Calculations on H5NCl2 (Imm2) (at p = 4 GPa) with PBEsol+D3(BJ) yield a volume of 11.2 Å³/atom.

With PBEsol, we obtain for Zr2Ti3VC6 (P4/mmm) a volume of 10.7 Å³/atom.

Calculations on B11 TiAu with LDA yield a volume of 16.1 Å³/atom. Measurements on TiAu (Pm-3m) find a volume of 17.23 Å³/atom (diffraction).

Calculations on LiAu5Al (P4/mmm) with OFR2 yield a volume of 16.9 Å³/atom.

Calculations on Ag2Pt3Zn (P4/mmm) with LDA yield a volume of 14.7 Å³/atom.

Calculations on LiNa2CuO2 (I4/mmm) with SevenNet-l3i5 (machine-learned potential) yield a volume of 14.3 Å³/atom.

Calculations on VMn3Ga2C2 (P3m1) with PBEsol yield a volume of 10.9 Å³/atom.

With HSE06, we obtain for B5N2As3 (R3m) (at p = 3 GPa) a volume of 10.3 Å³/atom.